Calculations on HgInAsSe (#115) with PBE yield a volume of 30.4 Å³/atom. With r²SCAN, we obtain for tetragonal Ca3PrPd4 (P4/mmm, #123) a volume of 22.3 Å³/atom. With r2SCAN+rVV10, we obtain for Pd$_3$P$_2$S$_8$ (#164) a volume of 22.9 Å³/atom. Measurements on it find a volume of 22.54 Å³/atom (diffraction). Calculations on Be4B (P4/nmm) with r²SCAN yield a volume of 7.8 Å³/atom. When it is measured, the volume is 8.00 Å³/atom (diffraction). Calculations on the terbium thallium carbide Tb$_3$TlC (#221) with r²SCAN yield a volume of 23.9 Å³/atom. Calculations on the iridium selenide IrSe$_2$ (#12) with r²SCAN yield a volume of 19.5 Å³/atom. Measurements on IrSe2 (Pnma) find a volume of 19.35 Å³/atom (diffraction). With r2SCAN+rVV10, we obtain for intermetallic NaHf$_3$Pd$_5$ (#129) a volume of 18.6 Å³/atom. Calculations on the nickel tin telluride Ni$_3$SnTe$_2$ (#194) with r²SCAN yield a volume of 17.8 Å³/atom. Calculations on WSi$_2$O$_7$ (#3) with r2SCAN+rVV10 yield a volume of 15.0 Å³/atom. With r²SCAN, we obtain for intermetallic Zr$_7$Pd$_{13}$ (#2) (without spin polarization) a volume of 17.3 Å³/atom. With r²SCAN, we obtain for the radium barium titanium oxide Ra$_2$BaTiO$_5$ (#99) a volume of 17.5 Å³/atom. Calculations on NaYO2 (C2/m) with r²SCAN yield a volume of 13.6 Å³/atom. Experiment gives NaYO2 (C2/c) a volume of 13.62 Å³/atom (diffraction). With r²SCAN, we obtain for CsNaMg2H6 (Fm-3m) a volume of 13.4 Å³/atom. Calculations on the manganese gallium aluminum germanide Mn$_3$GaAl$_5$Ge (#63) with r²SCAN yield a volume of 14.9 Å³/atom. Calculations on ThOSe (#129) with r2SCAN+D4 yield a volume of 19.1 Å³/atom. Experimentally, it has a volume of 19.10 Å³/atom (diffraction). Calculations on the zirconium tantalum carbide ZrTa$_3$C$_4$ (#65) with r²SCAN yield a volume of 11.5 Å³/atom.